At the PBE0-1/3 level, NaCuCdS2 (space group P3m1) shows a calculated band gap of 2.64 eV.
At the HSE06 level, Y2ScZrP4 (space group P2/m) shows a calculated band gap of 0.00 eV.
According to HSE06, Zr6AuGa (space group Pm-3) has a calculated band gap of 0.00 eV.
At the WC level, HfMoC2 (space group P63/mmc) shows a calculated band gap of 0.00 eV.
According to PBEsol, rhombohedral perovskite LaGaO3 (+3.6% biaxial strain in the (0001) plane) has a calculated band gap of 3.02 eV. In the lab, unstrained LaGaO3 (orthorhombic perovskite, Pnma) shows a band gap of 4.4 eV.
At the HSE06 level, rocksalt MgSe shows a calculated band gap of 2.65 eV. In the lab, MgSe (zinc blende, F-43m) shows a band gap of 4.05 eV (300 K).
At the PBEsol level, Mg3N2 (space group P63/mmc) (+1% biaxial strain in the (0001) plane) shows a calculated band gap of 1.30 eV. When unstrained Mg3N2 (Ia-3) is measured, the band gap is 2.8 eV.
At the GW (G0W0 from HSE06) level, InGa2Al2As5 (space group Cm) shows a calculated band gap of 1.94 eV.
According to M11-L, HfPtSi (space group P-62m) has a calculated band gap of 0.00 eV.
According to r2SCAN, MgMn2Zn4O7 (space group R3m) (on the lattice of MgCd2Zn4O7) has a calculated band gap of 0.00 eV.
According to vdW-DF2, TiSe2 (space group R3m) (remark: doubtful: so small a gap may close between the k-points) has a calculated band gap of 0.04 eV. As measured, TiSe2 (P-3m1) has a band gap of 0.07 eV.
At the HSE06 level, SrBeSbH (space group P3m1) (+3% uniaxial strain along [0001]) shows a calculated band gap of 1.90 eV.
According to mTASK, Cu2Bi2O2SSe (space group P4mm) (+2.4% uniaxial strain along [001]) has a calculated band gap of 1.23 eV. In experiments on unstrained BiCuOS0.5Se0.5 (alloy, P4/nmm), the band gap is 0.89 eV (infrared diffuse reflectance).
According to r2SCAN, In5AlGa2N8 (space group Cm) has a calculated band gap of 0.50 eV.
According to WC, MgTiPtIr (space group F-43m) has a calculated band gap of 0.00 eV.
At the HSE06 level, BeZnSeTe (space group R3m) shows a calculated band gap of 2.44 eV.
At the r2SCAN level, zincblende BAs (+1.12% shear strain between [110] and [001]) shows a calculated band gap of 1.33 eV. As measured, unstrained BAs (cubic (zinc blende), F-43m) has a band gap of 1.82 eV (single crystal, 300 K, UV-visible absorption).
According to PBEsol, InGa2Al3Sb6 (space group P3m1) (+2% biaxial strain in the (11-20) plane) has a calculated band gap of 0.00 eV.
At the HSE06 level, TiAu2Al (space group P63/mmc) shows a calculated band gap of 0.00 eV.
According to r2SCAN, Cu2CdSiSTe3 (space group Cm) has a calculated band gap of 0.75 eV.
At the HSE06 level, MoAu8 (space group I4/mmm) shows a calculated band gap of 0.00 eV.
At the HSE06 level, VMo (space group Fd-3m) shows a calculated band gap of 0.00 eV.
According to HSE06+D3(BJ), OsHI6 (space group C2/m) (at 2 GPa) has a calculated band gap of 0.00 eV.
According to DSH, In2GaAl3As6 (space group P31m) has a calculated band gap of 1.77 eV.